{"formula": "ordered In₀.₆₂₅Al₀.₃₇₅P₀.₅Sb₀.₅", "sg": "R3m, no. 160", "xc": "hybrid DFT (HSE06)", "V/N [Å³/atom]": 28.0}
{"formula": "alpha-VSr₂O₄", "case": "(001) plane strained biaxially by -1.5%", "experiment": "unstrained VSr2O4 (I4/mmm): volume = 13.22 Å³/atom (diffraction)", "xc": "CHGNet 0.3.0 (machine-learned potential)", "V/N [Å³/atom]": 13.5}
{"formula": "Sn₂AuNi₃", "sg": "P6/mmm, no. 191", "case": "ordered P6/mmm structure with 33% unlike-atom pairs", "xc": "DFT (PBEsol)", "V/N [Å³/atom]": 16.2}
{"formula": "PtBa₄", "sg": "Pm-3m, no. 221", "xc": "HISS", "V/N [Å³/atom]": 53.2}
{"formula": "AlFe₃Mg₂", "sg": "R-3m, no. 166", "xc": "DFT (r2SCAN)", "remark": "doubtful", "V/N [Å³/atom]": 15.1}
{"formula": "Zr₄Mg₅", "sg": "I4/mmm, no. 139", "case": "(110) plane strained biaxially by +2%", "xc": "DFT (PBEsol)", "V/N [Å³/atom]": 22.6}
{"formula": "Sc3RuCo2Ga3", "sg": "P-62m", "xc": "SevenNet-l3i5 (machine-learned potential)", "V/N [Å³/atom]": 15.8}
{"formula": "X2-Y₂SiO₅", "case": "(001) plane strained biaxially by -1%", "experiment": "unstrained Y2SiO5 (C2/c): volume = 13.32 Å³/atom (diffraction)", "xc": "SevenNet-l3i5 (machine-learned potential)", "V/N [Å³/atom]": 13.7}
{"formula": "ordered TaTiS₃Te₀.₅Se₀.₅", "sg": "Cm, no. 8", "xc": "hybrid DFT (HSE06)", "V/N [Å³/atom]": 23.1}
{"formula": "ordered Si₀.₅Ge₀.₅", "sg": "P-4m2, no. 115", "case": "(100) plane strained biaxially by +1.5%", "xc": "Tersoff (force field)", "V/N [Å³/atom]": 21.7}
{"formula": "ordered SnS₀.₅Se₁.₅", "sg": "P-1, no. 2", "xc": "rev-vdW-DF2", "V/N [Å³/atom]": 26.1}
{"formula": "Sn₃Mg₃Se₂Te₄", "sg": "C2/m, no. 12", "case": "+3% [001] uniaxial strain", "xc": "MACE-MPA-0 (machine-learned potential)", "V/N [Å³/atom]": 28.7}
{"formula": "Pt2NiSn", "sg": "P4/mmm", "xc": "SevenNet-l3i5 (machine-learned potential)", "V/N [Å³/atom]": 15.7}
{"formula": "PtTiSn₂Se₈", "sg": "P2/m, no. 10", "case": "under 2 GPa pressure", "xc": "r²SCAN+rVV10", "V/N [Å³/atom]": 22.8}
{"formula": "fluorite CaF₂", "experiment": "volume = 13.59 Å³/atom (diffraction)", "xc": "DFT (PBEsol)", "V/N [Å³/atom]": 13.3}
{"formula": "LiAgCu4Ga2S8", "sg": "Amm2", "case": "+1% biaxial strain in the (010) plane", "xc": "PET-OMAD-S (machine-learned potential)", "V/N [Å³/atom]": 18.6}
{"formula": "Sc4Bi3Se", "sg": "Cmmm", "case": "Immm order with 42% unlike pairs", "xc": "DFT (r2SCAN)", "V/N [Å³/atom]": 25.5}
{"formula": "Pd₅PtAs", "sg": "P4/mmm, no. 123", "case": "(001) plane strained biaxially by -1.5%", "xc": "MACE-MPA-0 (machine-learned potential)", "V/N [Å³/atom]": 15.8}
{"formula": "Ag2Cu2CrTe4", "sg": "C2/m", "xc": "PET-OMat-S (machine-learned potential)", "V/N [Å³/atom]": 22.6}
{"formula": "C₂H₆N₁₀S₂", "sg": "P-1, no. 2", "case": "under 4.5 GPa pressure", "xc": "rVV10", "V/N [Å³/atom]": 9.2}
{"formula": "GaAgPd₄", "sg": "Cmmm, no. 65", "xc": "r²SCAN+rVV10", "V/N [Å³/atom]": 14.9}
{"formula": "InSc₂O", "sg": "R-3m, no. 166", "xc": "PET-OMat-S (machine-learned potential)", "V/N [Å³/atom]": 17.1}
{"formula": "ZnPt₅Fe₂", "sg": "I4/mmm, no. 139", "case": "(110)-layered antiferromagnetic order", "xc": "DFT (r2SCAN)", "V/N [Å³/atom]": 14.4}
{"formula": "FeIn₂BiO₆", "sg": "R3, no. 146", "xc": "r²SCAN+rVV10", "remark": "not the ground state", "V/N [Å³/atom]": 12.8}
{"formula": "antiperovskite AlTi₃N", "case": "(111) plane strained biaxially by -1.5%", "xc": "SCAN+rVV10", "V/N [Å³/atom]": 13.7}
{"formula": "In₅Pt₂Hf₄", "sg": "P2/m, no. 10", "case": "(001) plane strained biaxially by -0.75%", "xc": "PET-OMAD-S (machine-learned potential)", "V/N [Å³/atom]": 20.4}
{"formula": "Ge₃Bi₂Se₆", "sg": "R3m, no. 160", "case": "under 1 GPa pressure", "xc": "r²SCAN+rVV10", "V/N [Å³/atom]": 24.9}
{"formula": "TaLi₃Se₄", "sg": "I-42m, no. 121", "xc": "PET-OMAD-S (machine-learned potential)", "V/N [Å³/atom]": 24.6}
{"formula": "AlYCl₆", "sg": "C2, no. 5", "case": "(001) plane strained biaxially by +2%", "xc": "PET-OMat-S+D3(BJ) (machine-learned potential)", "V/N [Å³/atom]": 26.9}
{"formula": "InPtMnTi", "sg": "F-43m, no. 216", "xc": "DFT (r2SCAN)", "remark": "doubtful", "V/N [Å³/atom]": 16.5}
{"formula": "Mn2Hf3Si4", "sg": "C2/m", "xc": "PET-OMat-S (machine-learned potential)", "V/N [Å³/atom]": 15.3}
{"formula": "ZnS", "sg": "P3m1, no. 156", "experiment": "ZnS (P63mc): volume = 19.81 Å³/atom (diffraction)", "xc": "DFT (PBEsol)", "V/N [Å³/atom]": 19.2}